Simulation summary

Within PET-MAD-S 1.6 (machine-learned potential), monoclinic NiTi is found to have a volume of 13.6 Å³/atom. When NiTi (P21/m) is measured, the volume is 13.70 Å³/atom (diffraction).
Within SevenNet-0 (machine-learned potential), ordered In0.5Ga0.5NbO4 [P2] is found to have a volume of 11.9 Å³/atom.
Within PBEsol, SnPb3Se2Te2 [Fmm2] is found to have a volume of 30.9 Å³/atom.
MgZn2O3 [P-3m1] was studied in PBEsol, where its volume equals 9.6 Å³/atom.
Hf2PtPb [P4/mmm] was studied in PET-OMat-S (machine-learned potential), where its volume equals 20.3 Å³/atom.
Within r2SCAN, monoclinic barium bismuthate [C2/m] is found to have a volume of 16.6 Å³/atom. When it is measured, the volume is 16.51 Å³/atom (diffraction).
Hf5TiTe6 [P-62m] was studied in r2SCAN, where its volume equals 23.1 Å³/atom.
Y4Au3Zn [P4/mmm] was studied in r2SCAN, where its volume equals 22.9 Å³/atom.